With DFT (r2SCAN), we obtain for CuAlO2 (space group Pna21) (remark: without LO-TO splitting) a top zone-centre optical mode of 830 cm^-1. In the lab, CuAlO2 (delafossite, R-3m) shows a highest zone-centre phonon of 767 cm⁻¹ (powder, Raman spectroscopy). With DFT (r2SCAN), we obtain for Zr6PtAl2 (space group P-62m) an enthalpy of formation of -0.55 eV per atom. Calculations on TiNb2AlC2 (space group P63/mmc) with LAK yield a mean atomic volume of 13.5 Å³/atom. With PBE0, we obtain for In2Al3P5 (space group I-4m2) (at 2 GPa) a computed minimum direct band gap of 2.773 eV. Calculations on ordered ZrSiTe0.5Se0.5 (space group P4mm) ((110) in-plane biaxial strain of +2%, no out-of-plane cell relaxation) with DFT (r2SCAN) yield a N(E) within ~0.2 eV of E_F of 0.159 states/eV per atom, an E_strained − E_unstrained of 7.489 meV/atom and an average in-plane stress (tensile positive) of 2.642 GPa. Calculations on HgZnCdSe3 (space group Cc) (+1% uniaxial strain along [010]) with DFT (r2SCAN) yield a lowest optical-branch frequency at the BZ center (negative for an imaginary mode) of 26.43 cm^-1. Calculations on alpha-Ga2O3 (space group R-3c) (+3% biaxial strain in the (10-10) plane, other dimensions held) with DFT (PBEsol) yield an E_strained − E_unstrained of 24.07 meV/atom and an average in-plane stress (tensile positive) of 12.73 GPa. With hybrid DFT (HSE06), we obtain for LiLaNI (space group R3m) (remark: doubtful: it includes the strain energy of another functional's geometry) an enthalpy of formation of -1.34 eV per atom. Calculations on MgHfIrGa (space group F-43m) with DFT-LDA yield an isotropic shear modulus μ (Hill approximation) of 56.31 GPa, a Hill-averaged Young's modulus of 152.2 GPa, a single-crystal elastic constant C11 of 192.4 GPa, a single-crystal elastic constant C12 of 159.9 GPa and a single-crystal elastic constant C44 of 120.5 GPa. Calculations on ordered In0.5Ga0.25Al0.25Sb (space group P-4m2) with DFT (r2SCAN) yield an enthalpy of formation of -0.23 eV per atom. With DFT (PBEsol), we obtain for perovskite RbCaH3 a mean atomic volume of 17.9 Å³/atom. When RbCaH3 (Pm-3m) is measured, the volume is 18.80 Å³/atom (diffraction). With r²SCAN+D3(BJ), we obtain for MgNbVO2F8 (space group Cm) (+1.2% axial strain in the [100] direction) a unit-cell parameter a of 8.817 Å, a b-axis lattice constant of 6.531 Å, a density of 3.037 g/cm³, an average nearest-neighbor distance of 1.815 Å, a shortest bond length from F to its first coordination sphere of 1.824 Å and a distance from F to its farthest first-shell neighbor of 1.995 Å.